{"formula": "C₂₆H₁₆CuN₄O₄", "sg": "P1̄", "xc": "r2SCAN+rVV10", "Bader partial charge averaged over N sites [e]": -1.30, "Bader partial charge averaged over H sites [e]": 0.11, "Bader partial charge averaged over Cu sites [e]": 1.15, "Bader partial charge averaged over C sites [e]": 0.28, "Bader partial charge averaged over O sites [e]": -1.23}
{"formula": "monoclinic Ga2S3", "sg": "Cc", "experiment": "formation enthalpy = -516 kJ/mol (298 K, thermochemical tables)", "xc": "r2SCAN", "heat of formation [eV atom⁻¹]": -0.81}
{"formula": "SrRh₆SiSb₃", "sg": "P6̄m2", "xc": "r2SCAN", "reflectance dip wavelength [nm]": 560, "R_min at the reflectivity dip [%]": 49}
{"formula": "Li₄Ag₄Au", "sg": "I4/mmm", "xc": "r2SCAN", "electronic density of states N(E_F) with SO coupling [per eV per atom]": 0.20}
{"formula": "CdRuTeO₆", "sg": "P3̄1c", "xc": "r2SCAN", "average QTAIM atomic volume of Cd [Å^3]": 14.6, "average QTAIM atomic volume of Ru [Å^3]": 10.8, "average QTAIM atomic volume of Te [Å^3]": 9.0, "average QTAIM atomic volume of O [Å^3]": 13.0}
{"formula": "Ti2Ni2Sn", "sg": "Cmmm", "xc": "r2SCAN", "tin 5p occupation number per atom": 3.1, "centroid of the occupied Sn 5p PDOS (E_F = 0) [eV]": -3.41}
{"formula": "Tl₃Ce₃US₈", "sg": "R3̄m", "xc": "r2SCAN+rVV10", "uranium 6d occupation number per atom": 2.3, "uranium 5f occupation number per atom": 2.8, "barycentre of the filled part of the U 5f band referenced to the valence band edge E_v [eV]": -1.26, "sulfur 3p occupation number per atom": 4.6, "barycentre of the filled part of the S 3p band referenced to the valence band edge E_v [eV]": -3.16}
{"formula": "YNiGa₃", "sg": "Pnma", "xc": "r2SCAN", "theoretical E_g [eV]": 0.00}
{"formula": "Eu₂ScNbO₇", "sg": "Imma", "xc": "HSE06", "theoretical direct gap E_g^dir [eV]": 2.63}
{"formula": "Rb₂SiF₆", "sg": "P6₃mc", "xc": "HSE06", "theoretical direct gap E_g^dir [eV]": 9.64, "theoretical energy gap including spin-orbit interaction [eV]": 9.63}
{"formula": "Sc₂Ni₂Rh₄P", "sg": "I4/mmm", "xc": "r2SCAN", "modulus of rigidity [GPa]": 48.3, "Young's modulus of elasticity [GPa]": 134, "negative ratio of transverse to axial strain": 0.38, "calculated density [g/cc]": 8.32, "bulk modulus [GPa]": 189, "universal anisotropy index A^U": 0.50}
{"formula": "Fr₂AuO₂", "sg": "I4/mmm", "xc": "r2SCAN+rVV10", "theoretical E_g [eV]": 0.00}
{"formula": "Li2Cu2Br5", "sg": "P-1", "xc": "r2SCAN+rVV10", "formation energy relative to the convex hull [meV atom⁻¹]": 71, "cohesive energy [eV atom⁻¹]": 3.03, "calculated density [g/cc]": 4.10}
{"formula": "Na₃UO₄", "sg": "I4/mmm", "xc": "r2SCAN+U", "formation energy relative to the convex hull [meV atom⁻¹]": 0.0, "calculated density [g/cc]": 5.82}
{"formula": "Ca₂CoSbO₆", "sg": "P2₁/m", "xc": "r2SCAN", "AFM–PM transition temperature T_N [K]": 141, "magnetic ordering temperature in the mean-field approximation [K]": 440, "magnon band width [meV]": 66, "maximum spin wave speed c_max [km s⁻¹]": 37, "lowest magnon velocity [km s⁻¹]": 7.2}
{"formula": "SrPd₁₂B₆", "sg": "R3̄m", "xc": "r2SCAN", "palladium 4d occupation number per atom": 9.2, "centroid of the occupied Pd 4d PDOS (E_F = 0) [eV]": -3.67, "boron 2p occupation number per atom": 2.3, "centroid of the occupied B 2p PDOS (E_F = 0) [eV]": -4.49}
{"formula": "Fr2MnH5", "sg": "I4mm", "xc": "r2SCAN", "closest Mn–H contact distance [Å]": 1.67, "closest Fr–H contact distance [Å]": 3.24}
{"formula": "CoAu3Sn6", "sg": "P21/c", "xc": "r2SCAN", "Bader partial charge averaged over Co sites [e]": -0.30, "Bader partial charge averaged over Au sites [e]": -0.84, "Bader partial charge averaged over Sn sites [e]": 0.47}
{"formula": "TlMnZrF₇", "sg": "Cmcm", "xc": "HSE06", "maximum magnitude of the atomic-sphere moment μ(Mn) [μ_B]": 4.31}
{"formula": "Nb2Te3", "sg": "P21/m", "xc": "r2SCAN", "average QTAIM atomic volume of Nb [Å^3]": 16.4, "average QTAIM atomic volume of Te [Å^3]": 31.2}
{"formula": "PtSnSe", "sg": "Pca21", "xc": "r2SCAN", "stiffness matrix element C11 [GPa]": 219, "stiffness matrix element C12 [GPa]": 66.8, "stiffness matrix element C13 [GPa]": 64.4, "stiffness matrix element C22 [GPa]": 222, "stiffness matrix element C23 [GPa]": 61.9, "stiffness matrix element C33 [GPa]": 222}
{"formula": "Ti₄NbC₃N₂", "sg": "R3̄m", "xc": "r2SCAN", "absorptive part of the interband relative permittivity at 0.5 eV": 64, "absorptive part of the interband relative permittivity at 0.75 eV": 39, "absorptive part of the interband relative permittivity at 1 eV": 14, "absorptive part of the interband relative permittivity at 1.25 eV": 8.0, "absorptive part of the interband relative permittivity at 1.5 eV": 6.1, "absorptive part of the interband relative permittivity at 2 eV": 6.3}
{"formula": "Zr2TiInN", "sg": "P4/mmm", "xc": "r2SCAN", "magnitude of C_Q(Ti) [MHz]": 57.5, "highest ν_NQR(Ti) [MHz]": 12.3, "principal component of the electric field gradient at the indium site [×10²¹ V/m²]": -2.63, "indium electric field gradient (EFG) asymmetry parameter": 0.00, "magnitude of C_Q(In) [MHz]": 49.1, "highest ν_NQR(In) [MHz]": 8.18}
{"formula": "LiCdPSe₄", "sg": "I4̄", "xc": "HSE06", "theoretical direct gap E_g^dir [eV]": 3.09, "theoretical energy gap including spin-orbit interaction [eV]": 2.76}